compound  symmetry  case  measured  method  V/N [Å^3/atom]
TiSiO4  No. 65  -  -  r²SCAN+rVV10  9.1
TiMnRhGe  No. 216  ε_biax = -0.8% in the (001) plane  -  LAK  13.5
Zr4Cd  I4/mmm  -  -  GGA-PBEsol  21.7
CoPtSi4  No. 166  -  -  HSEsol+SOC  13.7
Mg4LaCd  No. 123  -  -  WC  24.1
Cd2Zn2Se3Te  No. 6  -  -  r2SCAN meta-GGA  27.2
SrZnO2  No. 166  ε_biax = +2% in the (10-10) plane  unstrained SrZnO2 (Pnma): volume 13.90 Å³/atom (diffraction)  GGA-PBEsol  18.8
In3NP2  No. 21  -  -  PET-OMAD-S+D3(BJ) (machine-learned potential)  21.1
Pt7Ni2  P-31m  +0.8% biaxial strain in the (11-20) plane  -  HSE06 hybrid DFT  14.7
ZnTe  P6422  +0.75% uniaxial strain along [0001]  unstrained ZnTe (F-43m): volume 28.08 Å³/atom (diffraction)  r2SCAN meta-GGA  26.0
CaPdAu4  F-43m  -  -  r2SCAN meta-GGA  19.3
HfVSi2O7  No. 5  under 1.5 GPa pressure  -  HSE06 hybrid DFT  11.6
Te4O4SeS3  No. 8  -  -  rVV10  19.8
InGa2AsSb2  No. 156  ε_biax = -1.2% in the (0001) plane  -  DFT-LDA  27.4
Au2Tl2I3Br5  No. 1  ε_biax = +1.5% in the (001) plane  -  rVV10  36.1
RbIF2  No. 194  -  -  HSE06 hybrid DFT  29.9